Simulation summary

| compound | space group | case | experiment | functional | cell volume per atom [Å³ per atom] |
|---|---|---|---|---|---|
| defect chalcopyrite mercury thiogallate | - | - | volume = 22.21 Å³/atom (diffraction) | PBE | 23.9 |
| GaAlN2 | Pmc21 | - | - | PBE+D4 | 10.9 |
| ilmenite-type magnesium metagermanate | R-3, #148 | at a pressure of 2.5 GPa | MgGeO3 (R-3) at ambient pressure: volume = 9.67 Å³/atom (diffraction) | PBE+D3 | 10.0 |
| ordered In$_{0.75}$Al$_{0.25}$As | Pmmm, #47 | - | - | PBEsol | 22.0 |
| marcasite-type osmium diphosphide | - | - | volume = 14.64 Å³/atom (diffraction) | PET-MAD-S 1.6 (machine-learned potential) | 14.7 |
| stishovite (silica) | P4$_{2}$/mnm, #136 | at a pressure of 12 GPa | SiO2 (P42/mnm) at ambient pressure: volume = 7.75 Å³/atom (diffraction) | PBE | 7.7 |
| ZrPtS$_{4}$ (zirconium platinum sulfide) | P2/m, #10 | +2.4% uniaxial strain parallel to [010] | - | MACE-MPA-0+D3(BJ) (machine-learned potential) | 20.5 |
| SnSi$_{4}$CGe$_{4}$ | R3m, #160 | at a pressure of 9 GPa | - | GFN1-xTB (tight binding) | 19.5 |
| Na$_{2}$CoCrO$_{4}$ (sodium cobalt chromium oxide) | P-3m1, #164 | - | - | PBE | 10.1 |
| TaVSe$_{5}$ (tantalum vanadium selenide) | I4mm, #107 | - | - | PET-OMAD-S (machine-learned potential) | 35.9 |
| Zr$_{2}$HfNb$_{2}$N$_{5}$ (zirconium hafnium niobium nitride) | R3m, #160 | - | - | WC | 11.3 |
| Cd2InAl3O8 | Cm | - | - | PBEsol | 11.4 |